At the B3LYP level, Rb2Sb2TeSe3 in P1 shows a calculated smallest direct gap of 2.478 eV.

At the LAK level, In2AlP2As in P3m1 (+1.6% biaxial strain in the (0001) plane, other dimensions held) shows a calculated smallest direct gap of 1.403 eV.

According to HSE06, TiGeSi2O8 in Pm has a calculated smallest direct gap of 3.003 eV and a hole mass (harmonic mean over directions) of 1.491 m_e.

According to HSE06+D3(BJ), CH2ClI in Pna2_1 (-0.5% biaxial strain in the (001) plane) has a calculated smallest direct gap of 4.668 eV and a hole mass (harmonic mean over directions) of 2.459 m_e.

At the DD-r²SCANH level, C16H8F6O6S2 in P-1 (at 0.5 GPa) shows a calculated smallest direct gap of 4.101 eV.

At the LAK level, Pb3SeTe2 in P-3m1 shows a calculated smallest direct gap of 1.019 eV.

At the ωB97X level, C4H8N10O8 in P-1 (+1.6% biaxial strain in the (010) plane, other dimensions held) shows a calculated smallest direct gap of 8.714 eV.

At the HSE06 level, 2H delafossite AgAlO2 (+2.4% biaxial strain in the (11-20) plane) shows a calculated smallest direct gap of 3.666 eV, a median energy of the optical transitions of 6.613 eV, an energy relative to the unstrained cell of 15.58 meV/atom and a mean in-plane stress, positive in tension of 9.271 GPa.

According to r²SCAN+rVV10, N in P63/mmc has a calculated smallest direct gap of 7.670 eV. As measured, N2 (Pa-3) has an optical gap of 8.5 eV (film, 6 K, VUV absorption).

At the HSE06 level, InNbO4 in C2/c (on the lattice of BiNbO4) shows a calculated smallest direct gap of 3.874 eV and a median energy of the optical transitions of 8.026 eV.

At the HSEsol level, beta-Zn2V2O7 in C2/m shows a calculated smallest direct gap of 4.114 eV.

At the N12-SX level, Pb2CdSn3S6 in C2/m shows a calculated smallest direct gap of 0.905 eV and a median energy of the optical transitions of 3.172 eV.

At the HSE06+D3 level, LaFCl2 in R3m (+1.5% uniaxial strain along [1-100], other dimensions held) (remark: doubtful: two programs disagree under rev-vdW-DF2) shows a calculated smallest direct gap of 6.180 eV.

According to HSE06, 9R-ZnS has a calculated smallest direct gap of 3.363 eV. As measured, ZnS (β, F-43m) has a band gap of 3.6 eV (0 K).

According to r²SCAN+rVV10, MgB2GeO6 in R-3 has a calculated smallest direct gap of 5.550 eV.

According to HSE06, Ag3SO4F in P-43m (-1.2% biaxial strain in the (001) plane) has a calculated smallest direct gap of 3.756 eV, a hole mass (harmonic mean over directions) of 1.257 m_e, an energy relative to the unstrained cell of 0.465 meV/atom and a mean in-plane stress, positive in tension of -0.373 GPa.

According to HSE06, LiGa2PSe2 in I-4m2 has a calculated smallest direct gap of 2.355 eV and a median energy of the optical transitions of 6.067 eV.

At the PBEsol level, orthorhombic KAlO2 (-0.8% biaxial strain in the (001) plane) shows a calculated smallest direct gap of 4.190 eV.

According to HSE06, MgCdHg2Se4 in P-1 (+2.4% biaxial strain in the (010) plane, other dimensions held) has a calculated smallest direct gap of 2.120 eV.

According to LDA, Li2Au2SeS in C2/m (-0.5% biaxial strain in the (010) plane) has a calculated smallest direct gap of 1.914 eV.

According to HSEsol, MgCdZn4O6 in P3 (+3% biaxial strain in the (0001) plane) has a calculated smallest direct gap of 2.430 eV.

According to MN12-SX, C8H14O4 in P1 (at 1 GPa) has a calculated smallest direct gap of 6.995 eV.

At the HSE06 level, MgGeN2 in R-3m shows a calculated smallest direct gap of 4.356 eV and a hole mass (harmonic mean over directions) of 0.648 m_e. Experimentally, MgGeN2 (Pna21) has a band gap of 4.28 eV (film, optical transmittance).

At the TPSS level, rhombohedral BaBiO3 (+3.6% shear strain between [0001] and [11-20]) (remark: doubtful: the cells may differ in a second way, such as a distortion that only some of them made, so their differences needn't come from the stated change) shows a calculated smallest direct gap of 1.287 eV.